First-principles data

Within GGA-PBEsol, ScZnAlC2 (scandium zinc aluminum carbide) in P-4m2 is found to have an a-axis length of 3.655 angstrom, a c lattice constant of 4.944 angstrom, a density of 4.057 g/cm3, a mean NN distance of 2.201 angstrom, a shortest Al–neighbor distance in the first coordination shell of 2.215 angstrom and a longest Al bond length in the first coordination shell of 2.472 angstrom.
Within r²SCAN, rock-salt SnSb in Fm-3m (+0.5% uniaxial strain along [001]) (remark: without LO-TO splitting) is found to have a top zone-centre optical mode of 73 cm-1.
Within LDA, WMoIrO9 (tungsten molybdenum iridium oxide) in P4mm (at 12 gigapascals) (remark: doubtful: the average over energy may be far from the value at the Fermi level itself, and can even change the other way) is found to have a density of electronic states g(E) within roughly 0.4 eV on either side of the Fermi level of 0.267 states/eV per atom.
Within GGA-PBEsol, CdZnAl4O8 in Cm is found to have an E_f of -2.47 eV/atom.
AlBN2 in P3m1 (-1.5% biaxial strain in the (0001) plane) was studied in HSE06@PBE, where its theoretical direct band gap equals 6.156 eV.
Measurements on YTaO4 (P2/c) find an optical gap of 5.1 eV (at an unstated temperature, from absorption and luminescence, on a powder). M'-YTaO4 was studied in HSE06@PBE, where its theoretical E_gap equals 5.94 eV.
LuCl3 (lutetium chloride) in P63/m was studied in GGA-PBEsol, where its lowest Γ-point phonon frequency excluding acoustic modes (imaginary reported as negative) equals 42.22 cm-1, its mean electronic dielectric constant ε_∞ equals 3.806, its zero-frequency electronic refractive index (directional average) equals 1.951 and its optical birefringence (extraordinary minus ordinary) equals 0.138.
NbWSn2S8 (niobium tungsten tin sulfide) in Pmm2 was studied in PBE+D3(BJ), where its volume per atom equals 20.6 Å^3/atom.
Within GW (G₀W₀@PBEsol), SnGeSi4 in Imm2 ((001) biaxial strain, ε = +1.5%) is found to have a theoretical direct band gap of 0.544 eV.
Within optB88-vdW, PtMn in P4/mmm (+0.5% biaxial strain in the (110) plane) (remark: not the ground state) is found to have a net spin moment of 2.18 μB per atom.
Within mBJ, LuNbO4 (lutetium niobium oxide) in P-4m2 (at 16 gigapascals) (remark: doubtful) is found to have an electron effective mass m* of 0.86 m0.
CuSnO2 (copper tin oxide) in P4mm ((001) biaxial strain, ε = -1.2%) was studied in LDA (remark: doubtful), where its density of electronic states g(E) within roughly 0.2 eV on either side of the Fermi level equals 0.350 states/eV per atom.
Within GGA-PBE, intermetallic RuCuAl4 in P4/mmm is found to have an E_f of -0.29 eV/atom.
Se in P3121 (sheared by +4.5% between the [11-20] and [1-100] axes) was studied in PBE+D3, where its elastic strain energy equals 1.574 meV/atom and its shear stress equals 0.441 GPa.
Al3B5N8 in Pmm2 was studied in rev-vdW-DF2 (remark: doubtful), where its hole effective mass m_h* harmonically averaged over directions equals 1.065 m0.
Within PW91, MgCdZn2O4 in Cm (-3% uniaxial strain along [010]) is found to have a volume per atom of 13.3 Å^3/atom.
InGaO3 (indium gallium oxide) in Cm was studied in GGA-PBEsol, where its average distance from the In site to its 4 nearest neighbors equals 2.096 angstrom.
Sc6InAlN8 (scandium indium aluminum nitride) in Pmmm was studied in PET-OMat-S+D3(BJ) (machine-learned potential), where its volume per atom equals 11.1 Å^3/atom.
CdBrI in P-4m2 was studied in PET-OMAD-S+D3(BJ) (machine-learned potential), where its C44 equals 9.36 GPa.
ZnCd2Hg3S3Te3 in Cm ((001) biaxial strain, ε = +0.5%) was studied in LDA, where its elastic strain energy equals 0.414 meV/atom and its average in-plane stress (σ_xx + σ_yy)/2 (tensile > 0) equals 0.471 GPa.
Within GGA-PBE, ordered W0.75Mo0.25S2 in Imm2 ((010) biaxial strain, ε_∥ = +2%, ε_⊥ = 0) is found to have a hole effective mass m_h* harmonically averaged over directions of 0.603 m0.
Li5Sn2Ni5O12 (lithium tin nickel oxide) in C2 was studied in r²SCAN, where its net spin moment equals 0.38 μB per atom.
intermetallic FeRu in R-3m was studied in PET-OMat-S (machine-learned potential) (remark: not the ground state), where its bulk modulus B equals 128 GPa.
Within GGA-PBEsol, a two-dimensional crystal of TiSe2 (titanium selenide) (+2.4% in-plane biaxial strain) is found to have a theoretical E_gap of 0.00 eV.